DFT results

We ran r²SCAN, on the structure from HSEsol, of the electrons alone, at long wavelengths on Al<sub>2</sub>Sr<sub>3</sub>As<sub>4</sub> (space group Pnma) and found that its r2SCAN refractive index is 2.859 and its birefringence calculated with r²SCAN is 0.129.
When SnHgS<sub>3</sub> (space group C222<sub>1</sub>) is calculated with r²SCAN, the electronic part of the relative permittivity at the r²SCAN level is 6.11.
Experimentally, GeO2 (P3221) has a volume of 13.53 Å³/atom (diffraction). When quartz-type germanium oxide is calculated with HSE06, the volume is 14 Å³ per atom.
We ran a learned potential, harmonic, on a structure that the potential relaxed and DFT didn't on K2Mg3S4 (space group P2/c) (element: K) and found that its frequency of the softest zone-centre optic mode with a machine-learning interatomic potential (negative when imaginary) is 48 cm⁻¹, its highest zone-centre mode wavenumber from an ML force field neglecting LO/TO splitting is 429 cm⁻¹, its minimum phonon frequency over cell-doubling q-points with a machine-learned interatomic potential (negative values denote imaginary frequencies) is 12 cm⁻¹, its largest imaginary phonon frequency from a machine-learning potential (given as negative, 0 if none) is 0 cm⁻¹, its upper limit of the phonon spectrum predicted by an ML potential is 448 cm⁻¹ and its ⟨ω<sub>ph</sub>⟩ (ML potential) is 210 cm⁻¹.
When the (1 1 0) Bi<sub>2</sub>Y<sub>3</sub>Te surface (space group I4/mmm) is calculated with r²SCAN, the work function φ is 3.3 eV.
When Na2K (P63/mmc) is measured, the formation enthalpy is -3.13 kJ/mol, or -0.0108 eV/atom (C14). We ran r²SCAN on MgZn2-type Na<sub>2</sub>K and found that its E<sub>f</sub> is 0.0 eV atom⁻¹.
We ran r²SCAN+rVV10 on the (0 1 0) Ba<sub>4</sub>KO<sub>5</sub> surface (space group Immm) and found that its surface formation energy is 0.5 J/m2.
We ran r²SCAN on Co<sub>2</sub>La<sub>2</sub>Ge<sub>2</sub>N (space group C2/m) and found that its volume is 18 Å³ per atom.
When AlFeMn (space group P6<sub>3</sub>/mmc) is calculated with r²SCAN+rVV10, the calculated E<sub>g</sub> is 0.0 eV.
We ran a fit to the RPA's screening (on r²SCAN's bands) on hexagonal lanthanum oxysulphide and found that its range-separation parameter μ is 1.36 Å⁻¹.
We ran r²SCAN on the (10-12) AlPt<sub>2</sub>Pa surface (space group P6<sub>3</sub>/mmc) and found that its surface formation energy is 1.7 J/m2.
We ran r²SCAN+rVV10 on the (1 1 2) ordered Ga<sub>0.5</sub>Al<sub>0.5</sub>P surface (space group P-4m2) and found that its surface formation energy is 1.1 J/m2.
We ran PBEsol on Cu<sub>2</sub>Sr<sub>3</sub>Si<sub>3</sub> (space group Amm2) and found that its bulk modulus is 38 GPa.
We ran r²SCAN on the (01-13) Ta<sub>4</sub>CN surface (space group P-3m1) and found that its surface formation energy is 2.5 J/m2.
When PtNiGe<sub>2</sub> (space group P2<sub>1</sub>/m) is calculated with r²SCAN, the volume is 15 Å³ per atom.
When TaZrSb (space group I4/mmm) is calculated with r²SCAN, the spectral width of the hyperbolic region is 0.00 eV, the chroma is 4, the lightness L* is 78, the CIELAB red–green component is 1, the b* value is 4 and the plasma energy (minimum over polarisation directions) is 2.51 eV.
When SnCu<sub>4</sub>Sc (space group F-43m) is calculated with r²SCAN, the crystallographic density D<sub>x</sub> is 7.95 g/cm³, the energy relative to competing phases is 98 meV atom⁻¹, the E<sub>coh</sub> is 4.02 eV atom⁻¹ and the N(E<sub>F</sub>) is 0.64 per eV per atom.
Experimentally, B2O3 (amorphous) has a Young's modulus of 17 GPa. Experimentally, B2O3 (amorphous, glass) has a shear modulus of 6.55 GPa (298 K). We ran r²SCAN on alpha-boric oxide and found that its modulus of elasticity in shear is 50 GPa and its Young's modulus is 113 GPa.
When Ga<sub>5</sub>Sc<sub>3</sub>O<sub>12</sub> (space group Pm) (temperature: 300) is calculated with r²SCAN, the κ<sub>ph</sub> ∥ c (300 K, BTE, r2SCAN) is 10.64 W m-1 K-1.
We ran r²SCAN, with independent particles on Pd<sub>2</sub>YSi<sub>2</sub> (space group I4/mmm) and found that its k<sub>film</sub>(248 nm) is 1.67 and its film refractive index at 248 nm is 2.08.
When InScTe<sub>3</sub> (space group R3m) is calculated with r²SCAN, the electronic part of the relative permittivity (ε<sub>el</sub>) is 9.72.
We ran r²SCAN's bands fitted to HSE06's (with spin-orbit coupling) on GaAg<sub>2</sub>BSe<sub>4</sub> (space group I-4) and found that its bandgap of the input band structure (HSE06 with SOC) is 1.88 eV.
When sodium cadmium orthophosphate (NaCdPO<sub>4</sub>) (space group Pnma) is calculated with TASK, the TASK-calculated energy separation between the lowest direct gap and the fundamental gap is 0.00 eV.
When the (0 0 1) NbSnO<sub>4</sub> surface (space group Cm) is calculated with r²SCAN, the surface formation energy is 0.7 J/m2.